Simulation summary

| Formula | Symmetry | System | Method | Result | observed |
|---|---|---|---|---|---|
| Cr7Ge | Pm-3 | - | r2SCAN+SOC | density of states within about 0.2 eV of the Fermi level 0.759 states/eV per atom | - |
| rhombohedral Mg2 Pb1 Se4 Sn1 | R3m | - | DFT-PBEsol | volume 24 Å³/atom | - |
| hexagonal Ba1 Ca1 H1 Sb1 | P63mc | - | DFT-r2SCAN | formation energy -1.0 eV/atom | - |
| rhombohedral Al1 Co1 F6 | R-3 | with the lattice vectors of IrAlF6 | DFT-HSE06 | largest spin moment on one atom 3.357 μB | - |
| Rb2CoF6 | Fm-3m | -2.4% uniaxial strain along [001] | DFT-PBEsol | density of states within about 0.2 eV of the Fermi level 0.895 states/eV per atom; spin polarisation near the Fermi level -100 %; largest spin moment on one atom 0.776 μB | - |
| ilmenite NiTiO3 | R-3 | at 12 GPa | DFT-PBEsol | volume 9 Å³/atom | NiTiO3 (R-3) at ambient pressure: volume 10.11 Å³/atom (diffraction) |
| hexagonal Ba2 Bi1 Li2 Sb1 | P-6m2 | - | PET-MAD-S 1.6 (machine-learned potential) | bulk modulus 28 GPa | - |
| orthorhombic Cu2 O3 Sr1 | Pmmn | - | DFT-r2SCAN | formation energy -1.5 eV/atom | - |
| powellite (CaMoO4) | - | - | DFT-PBEsol | mean electron effective mass 2.67 m_e | - |
| rhombohedral In3 S6 Sc1 | R-3 | biaxially strained by +1% in the (10-10) plane | DFT-PBEsol | volume 22 Å³/atom | - |
| SrAg2Te2 | I4/mmm | - | r2SCAN-L | volume 28 Å³/atom | - |
| orthorhombic C1 Hf1 V2 | Cmcm | - | DFT-r2SCAN | density of states within about 0.2 eV of the Fermi level 0.649 states/eV per atom | - |